When Au6Ag5Ge (Immm) is calculated with SG4, the electronic DOS in a window of about ±0.4 eV centered on the Fermi energy is 0.307 states/eV per atom.

When a (112̄0) slab of hexagonal CaYPt₄Sn₂ (P6̄m2, No. 187) (9.0 Å thin film) is calculated with HISS (remark: doubtful), the electronic DOS in a window of about ±0.2 eV centered on the Fermi energy is 0.346 states/eV per atom.

We ran DFT (PBEsol) on the neutral V_Ni defect in tetragonal Rh₂NiAl₃ (P4/mmm, No. 123) (supercell size: 24 atoms, reference: pure elements) and found that its formation energy E_f is 1.20 eV.

We ran DD-r2SCANH on the Zn_Ag defect (3-fold site) in cubic Ag₄TeO₄S (P2₁3, No. 198) (site fraction 1/16) (remark: doubtful: the k-mesh, or the interpolation on it, may be too coarse) and found that its calculated widest DOS gap near the Fermi level E_F is 1.218 eV, its M_tot per cell is 1 μB and its largest single-site spin moment (m_max) is 0.062 μB.

When the (10-10) surface of YTaN2 (R-3m) (5.6 Å film) is calculated with r2SCAN meta-GGA, the surface energy γ is 2.14 J m-2.

We ran DFT-LDA on the Al_Cu defect in chalcopyrite CuBSe₂ (site fraction 1/10) (remark: doubtful: the moment doesn't fit the electron count, so bands are partly filled on this k-mesh) and found that its M_tot per cell is 0.667 μB and its largest single-site spin moment (m_max) is 0.277 μB.

We ran HSE06 hybrid DFT on hexagonal molybdenum ditelluride (P6̄m2, No. 187) and found that its calculated electronic band gap is 1.27 eV. In experiments on MoTe2 (2H, P63/mmc), the band gap is 0.88 eV (300 K, infrared measurement at ambient conditions).

When a (101) slab of tetragonal La₄PdNi (P4/mcc, No. 124) (9.5 Å thin film) is calculated with WC (remark: doubtful: it includes the strain energy of another functional's geometry), the surface energy γ is 1.06 J m-2.

When rhombohedral LaTlSeTe (R3m, No. 160) is calculated with DFT (PBEsol), the electron effective mass is 0.92 m_0.

When a (110) slab of tetragonal Ti₄CuZn (P4/mmm, No. 123) (4.1 Å thin film) is calculated with HSE06 hybrid DFT (remark: doubtful: it includes the strain energy of another functional's geometry), the surface energy γ is 2.02 J m-2.

When monoclinic Co₄Si₃Ge (Cm, No. 8) is calculated with DFT (PBEsol), the formation energy from the elements is -0.51 eV/atom.

When the Sn_Al defect (site 3 of 4) in trigonal ScHf₃Al₈ (P3m1, No. 156) (site fraction 1/24) is calculated with r2SCAN+rVV10+SOC (remark: doubtful: it includes the strain energy of another functional's geometry), the energy of substitution is 0.92 eV.

We ran HSE06 hybrid DFT on a (110) slab of orthorhombic Sr₃Cu₂Ge₃ (Cmcm, No. 63) (7.9 Å thin film) and found that its E_vac − E_F is 2.98 eV.

We ran rVV10 on the neutral V_Zr defect in triclinic Zr₂Pd₃Te₁₀ (P1̄, No. 2) (supercell of 30 atoms) and found that its electronic DOS in a window of about ±0.4 eV centered on the Fermi energy is 0.499 states/eV per atom.

We ran r2SCAN meta-GGA on the neutral Laᵢ defect in triclinic La₃Ag₃In (P1̄, No. 2) (supercell size: 28 atoms, reference: pure elements) and found that its formation energy E_f is 0.65 eV.

When monoclinic Hf₂TeS₃Cl₄ (Cm, No. 8) is calculated with r2SCAN+D3(BJ), the harmonic mean of the directional hole effective masses is 1.694 m_0, the median energy of optical excitations is 6.168 eV and the mixing enthalpy with respect to C2/m HfS₂Cl₂ and C2/m HfTe₂Cl₂ is -9.207 meV atom⁻¹.